Task: estimate the r2SCAN result for Ga5Y3 (100) (No. 62) (Ga termination above Y).
Answer: directionally averaged tensile surface stress 1.1 N/m

Q: What does r2SCAN+rVV10 with HSE06 band edges give for a N atom occupying a Se lattice site in GeSSe (No. 14)?
A: The zero-phonon line energy E_ZPL for capture of an electron by the defect with charge 0 is 1.53 eV, the lattice relaxation energy for electron capture by the 0 charge state is 0.46 eV, the ⟨ħω⟩ (e⁻ capture, initial q = 0) is 43 meV, the lower bound on the HR factor for electron capture at charge 0 is 10.7, the classical NMP barrier (e⁻ capture, initial charge state 0) is 0.62 eV and the photoluminescence peak energy for radiative recombination of a conduction-band electron with the defect in charge state 0 is 1.07 eV.

Q: What does r2SCAN+rVV10 with HSE06 band edges give for the Se vacancy in Bi4S3Se3 (No. 26) (2a site at (0, 0.05, 0.71)) (remark: further charges may be stable)?
A: The (2+/0) CTL above the VBM is 1.33 eV and the (2+/0) CTL below the CBM is 0.35 eV.

Task: estimate the HSE06 result for As3Mg2PSn2 (001) (No. 5) (a half-occupied layer of As termination above Mg, from the bulk band edges).
Answer: ionization potential 4.99 eV

Task: estimate the r2SCAN with HSE06 band edges result for Ag on Sc's site in delafossite AgScO2 (R-3m) (in equilibrium with the phases into which the crystal would decompose).
Answer: E_form (E_F at midgap) 0.99 eV

Task: estimate the HSE06 result for a pair made of an Y atom occupying a Zr lattice site and a Ti atom occupying a Zr lattice site in m-zirconium dioxide.
Answer: pair binding energy for Fermi energy at mid-gap (positive means attraction) 0.19 eV, pair binding energy for Fermi energy at the conduction band edge (positive means attraction) -0.21 eV and pair binding energy for neutral pair from neutral constituents (positive means attraction) 0.43 eV

Q: What does r2SCAN with HSE06 band edges give for Sb on As's site in Al8SbAs7 (F-43m) (site 4b at 0.5 0.5 0.5, in the growth that favours it most)?
A: The formation energy at the VBM for charge state 0 is 0.16 eV.

Task: estimate the r2SCAN with HSE06 band edges result for the Mg vacancy in CaGeMg (No. 62) (optimal growth conditions for forming the defect).
Answer: formation energy at the VBM for charge state 0 1.14 eV, formation energy at the VBM for charge state -1 1.15 eV and formation energy at the VBM for charge state -2 1.17 eV

Task: estimate the HSE06 result for the (131) surface of Ca5CoO6 (C2/m) (ending in Ca5CoO6 over Ca5CoO6, from the bulk band edges).
Answer: ionization potential 4.62 eV

Q: What does r2SCAN with HSE06 band edges give for Ge vacancy in CaGeO3 (I41/a) (site 4b at 0 0.25 0.62, in the growth that favours it most)?
A: The E_form (E_F at midgap) is 5.25 eV.

Task: estimate the DD-RSH-CAM result for Cl on O's site in BaGe2O5 (Cmce) (site 8e at 0.25 0.25 0.25).
Answer: (1+/0) CTL above the VBM 5.49 eV and (1+/0) CTL below the CBM 0.02 eV

Q: What does r2SCAN+rVV10 give for C12H10Eu2O16 (1-10) (No. 2) (H termination above a half-occupied layer of O and H)?
A: The E_SS − E_V (filled surface states) is 0.14 eV and the directionally averaged tensile surface stress is 0.5 N/m.

Task: estimate the r2SCAN+rVV10 with HSE06 band edges result for the F vacancy in C20H4F10O6 (No. 14) (lattice site 4e (0.1, 0.03, 0.67), growth environment where the defect forms most readily).
Answer: formation energy at the VBM for charge state +1 -0.03 eV, formation energy at the VBM for charge state 0 0.46 eV and formation energy at the VBM for charge state -1 3.71 eV

When O7SrV3 (Pmmn) is measured, the volume is 13.38 Å³/atom (100 K, diffraction).
Q: What does r2SCAN+U give for O7SrV3 (No. 59)?
A: The volume is 13.6 Å3/atom.

Q: What does r2SCAN give for FeIr7 (100) (No. 225) (4 Ir termination above FeIr3)?
A: The work function is 5.56 eV.

Q: What does r2SCAN+rVV10 with HSE06 band edges give for an O atom occupying a Sb lattice site in Al2Sb6Sr5 (No. 62) (on the 8d position, fractional coordinates 0.17, 0.56, 0.17) (remark: further charges may be stable)?
A: The (1+/1-) CTL above the VBM is 0.80 eV and the (1+/1-) CTL below the CBM is 0.49 eV.